{"formula": "GdAgGe", "sg": "P-62m", "xc": "r2SCANh", "average volume per atom [A^3/atom]": 21.1, "lab value": "volume = 20.92 Å³/atom (diffraction)"}